Computed values

- non-crystalline InGaZnO4, In atom (bonded to 6 O; 3.19 Å from the defect) at an O vacancy (charge 0; the missing O was bonded to 1 In and 3 Zn; nearest metals In at 1.6 Å, Zn at 1.8 Å, Zn at 2.2 Å, Zn at 2.6 Å and In at 3.2 Å): DFT-r2SCAN (remark: such values missed their lab check, which had only other elements; a learned potential made the glass) quadrupole coupling constant C_Q of ¹¹⁵In -198 MHz, ηQ 0.75
- amorphous SiO2 with 4.1 OH per nm², F atom (in F2Si; bonded to Si; one of 2 alike) of reacted SiF2 (inserted into a surface Si-O bond), coverage 0.69 per nm²: r2SCAN ΔSCF on r2SCAN+rVV10 geometries (remark: not checked against measurements; one small patch, and a learned potential made the glass; the surface is metastable, as it has a lower form; other products may be lower) F 1s CLS vs. Si-bonded F in gas-phase SiF2 -0.88 eV, initial-state part of BE(F 1s) − BE(1s of Si-bonded F in SiF2 gas) -0.26 eV, F 1s core-level shift minus its initial-state part, relative to F bonded to Si in gas-phase SiF2 -0.62 eV
- Si(100)(2×1) saturated with one NH2/H pair per dimer (all NH2 on one side of the row), reaction NH2* + aniline → NHPh* + NH3, 1.18 nm² surface unit cell, gas-phase pressure of 10 Pa: transition-state theory on HSE06-D3(BJ)//r2SCAN+rVV10 (remark: r2SCAN+rVV10 missed its lab check on sticking probabilities; with estimated vibrations) lg(r_net / s⁻¹) per site, competing pathways excluded, T = 150 °C -10.1, lg(r_net / s⁻¹) per site, competing pathways excluded, T = 250 °C -8.4, lg(r_net / s⁻¹) per site, competing pathways excluded, T = 350 °C -7.3, lg(r_net / s⁻¹) per site, competing pathways excluded, T = 450 °C -6.4
- amorphous HfO2 with 6.7×10¹⁴ OH/cm², ethanethiol adsorbed, 1.19 nm² surface unit cell, gas-phase pressure of 10 Pa: transition-state theory on ωB97M-V//r2SCAN+rVV10 (remark: not checked against measurements; one patch of a glass that a learned potential made) log10 θ_mol,eq (fractional, non-reactive) at 250 °C -3.8
- Mo–H bond scission of MoH* to Mo* + H* over the Si termination of Mo3Si(110): harmonic transition-state theory on rev-vdW-DF2 (remark: this method missed its lab check on barriers) decadic logarithm of the forward rate coefficient in s⁻¹ at 200 °C 8.4, decadic logarithm of the forward rate coefficient in s⁻¹ at 300 °C 9.3, decadic logarithm of the forward rate coefficient in s⁻¹ at 400 °C 9.9, log₁₀(k_−1/s⁻¹), reverse step, per site with θ = 1 for each reacting adsorbate, T = 300 °C 11.9
- reaction Si2H6* + F* → SiH3SiH2* + HF* on the Mo(111) surface: harmonic transition-state theory on rev-vdW-DF2 (remark: this method missed its lab check on barriers; the path may rise further; only an estimate, as no saddle converged; further bonds break past the saddle) log10 of the forward rate constant in site⁻¹ s⁻¹ at 200 °C and unit coverages 11.3, log10 of the forward rate constant in site⁻¹ s⁻¹ at 300 °C and unit coverages 11.4, log10 of the forward rate constant in site⁻¹ s⁻¹ at 400 °C and unit coverages 11.5, log₁₀(k_−1/s⁻¹), reverse step, per site with θ = 1 for each reacting adsorbate, T = 300 °C 10.8
- Ru(0001), with a quarter layer of O in hcp hollows (2×2), C atom (bonded to H and 2 C, and to Ru of the surface) of intact adsorbed Pt(MeCp)Me3, coverage 0.99 per nm²: PBEsol ΔSCF on r2SCAN+rVV10 geometries (remark: its lab check passed, but had no case like this; partly dissociated, with a bond stretched by over 18%) C 1s BE (vs. EF, one-point calibration to experiment) 283.49 eV
- IrSi (111) surface (#62), outer planes as cut: Si/Ir/Si2/Ir at depths of 0.0/0.2/0.3/0.5 Å, axes: 5.6 × 3.3 × 6.3 Å: rev-vdW-DF2 (remark: not checked against measurements) E_vac − EF 4.82 eV [expt.: IrSi (Pnma): work function = 5.08 eV (photoemission in UHV)]